With SCAN, we obtain for InGaAl2O6 (P-3m1) a theoretical band gap of 3.4 eV. Calculations on trigonal AlGa2N3 (P3m1, No. 156) (+1% biaxial strain parallel to (0001)) with GW (G0W0@LDA) yield a theoretical band gap of 3.6 eV. As measured, AlGa2N3 (alloy, P63mc) has a band gap of 4.09 eV (film, photoluminescence peak). Calculations on monoclinic HfSc4GeSi2O14 (Cm, No. 8) with HSE yield a theoretical band gap of 6.4 eV. Calculations on Ir3Ge7-type trimolybdenum heptaantimonide (pressurized to 2 GPa) with AM05 yield a theoretical band gap of 0.0 eV.